Simulation summary

Formula & Symmetry & System & Method & Remark & Result & lab value \\
\hline
monoclinic MnCoNi3 & Cm & - & DFT-PBEsol & - & mean Ni–neighbor distance (12 nearest neighbors) 2.475 Å; mean Co–neighbor distance (12 nearest neighbors) 2.475 Å & - \\
tetragonal PtPd2Cu & P4/mmm & - & DFT-HSE06 & - & bulk modulus K 188 GPa & - \\
Mg3NiPd2 & P4/mmm & - & optB86b-vdW & - & mean atomic volume 15.1 Å³/atom & - \\
tetragonal TaNiCu2 & P4mm & - & HISS & - & mean atomic volume 13.0 Å³/atom & - \\
tetragonal As3GaN4 & P-4m2 & - & LAK & - & mean atomic volume 14.6 Å³/atom & - \\
tetragonal MnFe2Ru & I4/mmm & - & DFT (LDA) & - & mean density of states in a window of roughly ±0.2 eV centred on EF 1.502 states/eV per atom; mean Fermi speed 3.432 10⁵ m/s & - \\
trigonal YHfAu2Ge2 & P-3m1 & - & DFT-PBEsol & - & mass per unit volume 11.58 g/cm³ & - \\
monoclinic Y2ScZrP4 & P2/m & - & DFT-PBEsol & - & bulk modulus K 108 GPa & - \\
orthorhombic CaMgSn2O6 & Imm2 & - & DFT-PBEsol & - & static k value 38.3 & - \\
tetragonal Y3Au2Zn & P4/mmm & - & PET-MAD-S 1.6 (machine-learned potential) & - & Hill-averaged shear modulus GH 31.15 GPa; VRH-averaged elastic modulus E 82.24 GPa; elastic constant C11 116.4 GPa; elastic constant C12 57.90 GPa; elastic constant C13 57.30 GPa; elastic constant C33 107.6 GPa & - \\
orthorhombic CsPSSe2 & Immm & -1.6% uniaxial strain along [100] & DFT-HSE06 & - & longest S bond length in the first coordination shell 2.142 Å; average transverse strain 0.205 % & - \\
tetragonal KTlH2Cl4 & I422 & - & DFT-HSE06 & - & mean atomic volume 25.2 Å³/atom & - \\
triclinic CsSnAlF6 & P1 & - & SG4 & - & CBM effective mass 1.01 m0 & - \\
monoclinic InAl3BiAs3 & Pm & - & DFT-HSE06 & - & bulk modulus K 62 GPa & - \\
monoclinic ordered Sn0.5Ge0.5S0.25Te0.5Se0.25 & Pm & - & r²SCAN+rVV10 & - & mean atomic volume 27.5 Å³/atom & - \\
SnPb2SiO8 & Cmmm & - & TM & doubtful: it includes the strain energy of another functional's geometry & formation energy per atom -1.53 eV/atom & - \\
orthorhombic ordered Sc0.5Al0.5N & Pmmn & - & DFT-PBEsol & - & computed direct band gap 0.839 eV & - \\
tetragonal SiO2 & I-4 & - & rigid-ion Morse (force field) & doubtful & mean atomic volume 16.0 Å³/atom & SiO2 (P3221): volume = 12.55 Å³/atom (diffraction) \\
tetragonal K2NbRuO6 & P4/mmm & - & DFT-PBEsol & doubtful; without LO-TO splitting & highest-frequency Γ mode without LO–TO splitting 799 cm^-1 & - \\
orthorhombic ordered In0.5Al0.5As0.5Sb0.5 & Pmm2 & +2.4% uniaxial strain along [010] & BEEF-vdW & - & strain energy Es 3.619 meV per atom; tension-positive uniaxial stress 1.586 GPa & - \\
half-Heusler TaRuSb & - & - & PET-OMat-S (machine-learned potential) & - & mean atomic volume 19.7 Å³/atom & - \\
tetragonal ordered GaP0.25As0.5Sb0.25 & P-42m & - & vdW-DF3-opt2 & - & formation energy per atom -0.26 eV/atom & - \\
Mg2PbSnSe4 & Pmm2 & - & r²SCAN+rVV10 & - & formation energy per atom -0.96 eV/atom & - \\
cubic CuGaC4N4 & P-43m & -0.75% uniaxial strain along [111] & DD-RSH-CAM & doubtful: differences from other cells or methods may come from unequal k-meshes, smearings or other settings & computed direct band gap 7.457 eV & - \\